Calculated properties

| compound | space group | functional | remark | result | lab value |
|---|---|---|---|---|---|
| monoclinic CsF₅O₂W | C2, #5 | HSE06 hybrid DFT | - | theoretical least direct gap 4.28 eV | - |
| cubic In₆O₈RuSi₂ | Fm-3m, #225 | r²SCANh | - | theoretical least direct gap 1.26 eV; theoretical band gap with spin-orbit coupling 0.97 eV; density 6.49 g/cm³; energy above competing phases 166 meV/atom | - |
| cubic Ba₄O₁₉Ta₆ | I23, #197 | HSE06 hybrid DFT | - | theoretical least direct gap 3.40 eV | - |
| orthorhombic BaF₅NW | Pmn2₁, #31 | HSE06 hybrid DFT | - | theoretical least direct gap 5.08 eV; theoretical band gap with spin-orbit coupling 5.00 eV; density 5.87 g/cm³; energy above competing phases 39 meV/atom | - |
| Tl2CaTe2 | R-3m | r²SCAN+rVV10 | - | theoretical least direct gap 1.55 eV | - |
| BiZn(OH)Te2·5H2O | Cm | HSE06 hybrid DFT | - | theoretical least direct gap 2.00 eV | - |
| ferroelectric sodium nitrite | - | HSE06 hybrid DFT | - | theoretical least direct gap 4.55 eV | optical gap = 3.14 eV (293.15 K, optical absorption edge) |
| monoclinic La₂O₆Sr | C2/m, #12 | HSE06 hybrid DFT | - | theoretical least direct gap 5.03 eV | - |
| LaMg5Sb9Se9S11 | Cm | HSE06 hybrid DFT | - | theoretical least direct gap 2.23 eV; theoretical band gap with spin-orbit coupling 1.94 eV | - |
| trigonal AlN₃OSiW | P3m1, #156 | r2SCAN meta-GGA | - | theoretical least direct gap 2.43 eV | - |
| tetragonal As₄In₂SnZn | I-4, #82 | HSE06 hybrid DFT | - | theoretical least direct gap 0.37 eV | - |
| hexagonal CsH₃Mg | P6₃/mmc, #194 | HSE06 hybrid DFT | - | theoretical least direct gap 4.02 eV | - |
| monoclinic AlN₅P₂Zn | Cm, #8 | HSE06 hybrid DFT | - | theoretical least direct gap 4.04 eV | - |
| rock-salt CaTe | Fm-3m | HSE06 hybrid DFT | - | theoretical least direct gap 3.53 eV; theoretical band gap with spin-orbit coupling 2.03 eV; density 4.29 g/cm³; energy above competing phases -953 meV/atom | optical gap = 4.1 eV, density = 4.33 g/cm³ (B1) |
| tetragonal Ge₄O₄Se₄SiTe₂ | I-4, #82 | HSE06 hybrid DFT | - | theoretical least direct gap 2.75 eV | - |
| zircon terbium orthovanadate | - | HSE06 hybrid DFT | 4f levels left out | theoretical least direct gap 4.49 eV; theoretical band gap with spin-orbit coupling 4.49 eV | - |